Calculated properties

Crystal; Space group; System; measured; Theory; Remark; Result
reduced-density amorphous InGaZnO4 (ρ = 5.53 g cm⁻³); -; "O atom (bonded to 2 In, 1 Ga and 1 Zn; 3.04 Å from the defect) at an O vacancy holding one H (charge -1; as H on metal; the missing O was bonded to 1 In, 1 Ga and 2 Zn; nearest metals Zn at 1.9 Å, Ga at 1.9 Å, In at 2.3 Å, Zn at 2.4 Å and Ga at 3.5 Å)"; -; DFT (r2SCAN); "not checked against measurements; a learned potential made the glass; it may ionize in a larger cell; metals trap two of the electrons, and in HSE06 such forms are almost never as stable as charge +1; without the cell's charged background, about 0.2 eV higher per unit of positive charge; with the core hole its sign may differ"; "O 1s binding energy shift without final-state effects, relative to the O average in the defect-free film -0.22 eV; O 1s BE shift (initial state only, same atom, defective minus pristine) -0.40 eV"
the gas-phase oxidative addition PtCl2(CO) + CH3OH → PtH(CH3O)Cl2(CO); -; -; -; ωB97M-V//ωB97X-D3(BJ); this method missed its lab check on transition metals' reaction enthalpies; "reaction enthalpy ΔHr (298 K) 56.8 kJ/mol; Gibbs free energy change for the reaction at 100 °C and 1 bar 118.5 kJ/mol; Gibbs free energy change for the reaction at 200 °C and 1 bar 134.8 kJ/mol; Gibbs free energy change for the reaction at 300 °C and 1 bar 150.9 kJ/mol; Gibbs free energy change for the reaction at 400 °C and 1 bar 166.7 kJ/mol"
amorphous InZnO_x (In/Zn = 2/1); -; "O atom (of a hydroxyl; neighbours In at 2.18 Å (which has 5 O), In at 2.30 Å (6 O), In at 2.63 Å (6 O); H at 0.978 Å; 0.98 Å from the defect) at interstitial H (charge +1; as a hydroxyl; nearest metals Zn at 2.7 Å, In at 2.7 Å, In at 2.9 Å, Zn at 3.0 Å and In at 3.2 Å)"; -; LAK on r²SCAN geometries; "such values missed their lab check; a learned potential made the glass"; "C_Q(¹⁷O) -5.83 MHz; electric-field-gradient (EFG) asymmetry η 0.08"
CHCOH adsorbed on Ni(111); -; -; -; r²SCAN+rVV10//rev-vdW-DF2; the same calculation in rev-vdW-DF2 missed its lab check; "adsorption energy ΔE_ads (exothermic negative) -3.45 eV; reaction energy to form it from the gases CH4, H2O and H2 2.54 eV"
amorphous indium gallium zinc oxide (In:Ga:Zn = 2:1:1 in atomic ratio) with interstitial hydrogen; -; N = 171 atoms, sample 3, EF − E_CBM = 0, with respect to ½H2; -; HISS; "a learned potential made the glass; not checked against measurements"; "formation energy of the most favorable site in the +1 charge state -1.10 eV; minimum formation energy across sites in the -1 charge state, excluding non-hydride configurations at -1 0.40 eV; formation energy of the charge -1 defect at its most stable site as an OH group with two electrons trapped alongside 0.17 eV"
Si DB with three O nearest neighbours near the Si(001)/SiO2 interface (model #2); -; 2.6 Å into the amorphous SiO2 from interface 1, total charge 0, reaction: among the atoms of Si• + HCl, a step that breaks H-Cl and Si-H and forms Si-H and Si-Cl; -; hybrid DFT (HSE06); "one path at one site in one model; a more direct path may be much lower; the dangling bond's spin starts on another atom; not checked against measurements"; ΔETS vs. DB⁰ + HCl(g) 0.89 eV
AlH3(NEtMe2) adsorbed on hydroxylated α-Al2O3(0001), with 15.3 bridging OH per nm²; -; molecularly adsorbed at 0.73 per nm²; -; r²SCAN+rVV10; -; "deformation energy of the substrate 0.30 eV; deformation energy of the adsorbate 0.55 eV; interaction energy (E_int) of the distorted fragments, adsorbate and surface -2.00 eV; non-local van der Waals contribution to the adsorption energy -0.35 eV"
porous organosilicate glass (SiCOH) with a CH3:Si ratio of 2:3 (Si27C18O45H54 model); -; reaction Si-CH3 + H2O → Si-OH + CH4 of one molecule with one Si-CH3 bond, one representative site, d(Si–C) = 1.84 Å, attacked Si bound to 3 O + 1 C, leaving C to 3 H + 1 Si, ∠Si–C–X = 111°, 111°, 112°; -; PBE0-D3(BJ) on r²SCAN+rVV10 geometries; "barely checked against measurements; the glass is a bond-switching model; probably about 0.2 eV too low, to judge by coupled cluster on molecules"; "saddle-point energy (isolated molecule + pristine glass taken as zero) 1.98 eV; activation barrier ΔE‡ referenced to the molecule's most stable precursor state at the bond 2.11 eV"
the gas-phase reaction Ir(acac)(cod) + H2 → IrH(cod) + Hacac; -; acac: acetylacetonato, cod: 1,5-cyclooctadiene; -; ωB97M-V; -; "size of the imaginary frequency along the reaction coordinate at the transition state 599 cm^-1; H-H distance of the breaking bond at the TS 0.927 Å; Ir-O distance of the breaking bond at the TS 3.051 Å; TS O-H bond distance (bond being made) 1.424 Å; TS Ir-H bond distance (bond being made) 1.717 Å"
Al; #225; suspended 0.76 nm diameter [110]-oriented nanowire, 8-atom repeat unit, axial transport at 300 K; -; RPBE on rescaled r²SCAN geometries; not checked against measurements; "Sharvin conductance 11.5 G₀; ballistic conductance per unit cross-sectional area 1.92 ×10¹⁵ S/m²; ballistic conductance per area normalized to the bulk value 1.33; ratio of electrical conductivity to that of the bulk for a common constant relaxation time 0.996"
the gas-phase reaction Ni(Me-amd)2 → Ni(Me-amd) + Me-amd; -; Me-amd: N,N'-dimethylacetamidinato; -; ωB97M-V//PBE0-D3(BJ); "not checked against measurements; unsure, as CCSD(T) disagrees"; "bond dissociation enthalpy at 298 K 346.1 kJ/mol; reaction Gibbs energy, ΔrG, at T = 298 K and p = 1 bar 284 kJ/mol; reaction Gibbs energy, ΔrG, at T = 500 K and p = 1 bar 238 kJ/mol; reaction Gibbs energy, ΔrG, at T = 700 K and p = 1 bar 193 kJ/mol"
Al2CuMg; Cmcm; -; a = 4.012, b = 9.265, c = 7.124 Å (diffraction, on the paper's own axes); DFT-PBEsol; -; "cell length a 3.9612 Å; b-axis length 9.2223 Å; lattice parameter c 7.0821 Å"
W interstitial inside the layer of free-standing monolayer 2H-WS2; -; -; -; r²SCAN+rVV10; "the same atoms are lower as another defect; not checked against measurements"; binding energy of the free neutral atom to the sheet (positive if bound) 2.56 eV
B in place of Si at the Σ = 5 (310) symmetric tilt grain boundary (tilt axis [001]) in fluorite NiSi2; -; solute replacing Si at 2.1 Å from the GB plane, coverage of 1 atom per 0.92 nm²; -; DFT (r2SCAN); not checked against measurements; bulk-to-segregation-site energy difference for the solute, substitutional in bulk NiSi2 as reference (negative = exothermic segregation) -0.56 eV
interstitial Se inside the layer in free-standing monolayer WSe2 (2H) under 2% biaxial tension; -; -; -; r²SCAN+rVV10; such values missed their lab check; "ε(2+/+) − Ev -0.33 eV; Ec − ε(2+/+) 1.79 eV; Fermi-level position of the +2/+1 charge-state transition, with the vacuum level as zero -5.77 eV"
Ni_Al substitutional defect at the coincidence-site interface of NiAl(110) and Ta-terminated WC-structured TaN(0001); -; minimum-energy site, 1 antisite/1.51 nm², supercell matching 13:20 surface cells, rotation θ = 16.1°, ε(TaN) = 1.5%, -0.6%; -; DFT (r2SCAN); an idealized interface, with no sites tried inside the TaN; "shortest Ni-Al bond length at the antisite atom 2.38 Å; shortest Ni-Ni bond length at the antisite atom 2.45 Å; shortest Ni-Ta bond length at the antisite atom 2.47 Å; Bader charge of the Ni antisite -0.67 e; Hirshfeld local moment of the Ni antisite 0.00 Bohr magnetons; V_Voronoi of the Ni antisite atom 13.1 Å³"